Simulation summary

| Compound | Space group | Case | Theory | Calculated E_g [eV] | measured |
|---|---|---|---|---|---|
| Ge2BiSbTe5 | Cm | (010) surface, 6.2 Å film | DFT-PBE | 0.9 | - |
| (11-20) alpha-germanium telluride surface | #160 | 10.4 Å thick film | rSCAN | 0.6 | bulk GeTe (R3m): optical gap = 0.5 eV |
| MgZnO2 | P3m1 | (11-20) surface, 8.2 Å film | DFT-HSE06 | 3.7 | MgZnO2 (alloy, P63mc): band gap = 4.5 eV (film) |
| Zn2SeS | P2 | - | HSEsol | 2.2 | - |
| Ba3NBi | #194 | - | HSE03 | 1.2 | - |
| (11-20) GaLiAsI surface | #160 | 10.4 Å thick film | HSE06@PBE | 1.7 | - |
| Li4AlGa3O8 | C2 | - | HSE06@PBE | 5.1 | - |
| InAlP2 | - | (11-20) film, about 8 Å thick ({110} on the underlying cubic axes) | HSE03 | 2.0 | - |
| Sc3B5As4P4 | #6 | - | DFT-PBEsol | 0.0 | - |
| (10-11) AlAg4 surface | #166 | 5.0 Å thick film | DFT-PBEsol | 0.0 | - |
| TiZrSi2N4O2 | #1 | - | HSE03 | 3.9 | - |
| ordered Hf0.75Ti0.25S2 | #10 | - | rev-vdW-DF2 | 0.5 | - |